r2SCAN gives AlGe₈ [#12] an energy above the convex hull of competing phases of 32 meV/atom and a N(EF) of 0.03 per eV per atom.
r2SCAN predicts that a (1 1 0) slab of Sc₃Cu₅ [#123] has a workfunction of 3.86 eV.
r2SCAN predicts that LiY₄GaSi₂ [#140] has a total magnetic moment per atom of 0.00 μB/atom.
r2SCAN+rVV10 predicts that Cs₃Pd₃In₅ [#187] has a mean atomic volume of 42.0 Å³/atom.
r2SCAN predicts that the (112) surface of Pd4AuHg3 [P4/mmm] has an E_surf of 0.98 J m-2.
r2SCAN predicts that SrCa₂GeS₄ [#144] has a shear modulus of 29 GPa and an elastic modulus of 73 GPa.
r2SCAN+rVV10 predicts that the (10-11) surface of Ge4TeSe3 [R3m] (remark: may be polar) has an E_surf of 0.35 J m-2.
HSE06 gives MgO [#194] a theoretical smallest direct gap of 5.94 eV. In the lab, MgO (Fm-3m) shows a band gap of 7.8 eV.
r2SCAN+rVV10 predicts that Rb₂MgIn₇ [#115] has a mean surface energy of the equilibrium morphology of 0.62 J m-2, a proportion of the equilibrium particle surface occupied by the dominant facet type of 27 %, an equilibrium morphology flatness of 1, an elongation of the Wulff shape of 1.07, a sphericity of the Wulff shape of 0.96 and an energy of formation for a particle 5 nanometres in size of -0.067 eV atom⁻¹.
r2SCAN predicts that a (0 0 1) slab of LuTa₄Re₃Os₂ [#123] has a workfunction of 2.37 eV.
r2SCAN+rVV10 gives Na5Bi6Te12 [P2/m] a B0 of 30 GPa.
r2SCAN predicts that a (2 0 1̄) slab of La₂O₂(SO₄) [#15] (against: GaN) (remark: about 0.7 eV more on a face of like energy) has an ionisation energy I at the semilocal level of 6.60 eV and a semilocal EA of 1.25 eV.
r2SCAN+rVV10 gives Bi₁₂SnO₁₉ [#146] a theoretical energy gap of 2.23 eV.
r2SCAN predicts that Zr₂GeN [#194] has a ρ of 7.04 g/cm³, an energy above the convex hull of competing phases of 138 meV/atom, a cohesive energy Ec of 6.29 eV atom⁻¹ and a N(EF) of 0.39 per eV per atom.
r2SCAN predicts that Sc₆Sb₃N₅ [#164] has a shear modulus of 51 GPa and an elastic modulus of 135 GPa.
RPBE predicts that a (0001) slab of Ni₆Ag₃Zn₂In₁₃ [#156] (remark: on the first side of (0001), C next to In, H to Ag and In) has a RPBE energy barrier for dissociative chemisorption of CH₄(g) of 2.23 eV and a RPBE energy of the CH₄ dissociation transition state relative to the gas-phase molecule and clean surface of 2.23 eV.
r2SCAN predicts that Mn2Fe3O2 [I4/mmm] has a ρ of 6.46 g/cm³, an energy above the convex hull of competing phases of 181 meV/atom, a cohesive energy Ec of 4.64 eV atom⁻¹ and a N(EF) of 0.50 per eV per atom.
r2SCAN gives TaFeIr2Al2 [P-3m1] a theoretical energy gap of 0.00 eV.
r2SCAN gives B2 CoAl [Pm-3m] a largest atomic magnetic moment of 0.59 μB, a saturation magnetic polarisation Js of 0.00 T, a magnitude of the spin polarization at the Fermi level of 0.00 % and a lowest energy among non-FM spin configurations, referenced to FM of -21 meV per magnetic atom.
GW (G₀W₀@r2SCAN) gives calcite-type GaBO₃ [#167] (start: r²SCAN) a theoretical energy gap of 7.27 eV.
r2SCAN+rVV10 gives MgSb₆ [#12] a total magnetic moment per atom of 0.00 μB/atom.
r2SCAN gives the (011) surface of SrBeF4 [P21/c] an E_surf of 0.42 J m-2.
r2SCAN gives Er₂ZnSi₃ [#69] an elongation of the Wulff shape of 1.06, an equilibrium morphology flatness of 1.01, a proportion of the equilibrium particle surface occupied by the dominant facet type of 59 %, a mean surface energy of the equilibrium morphology of 0.99 J m-2, an energy of formation for a particle 5 nanometres in size of -0.517 eV atom⁻¹ and a sphericity of the Wulff shape of 0.92.
optB86b-vdW gives a (0001) slab of 4Hb-TaS₂ an E_surf of 0.25 J m-2.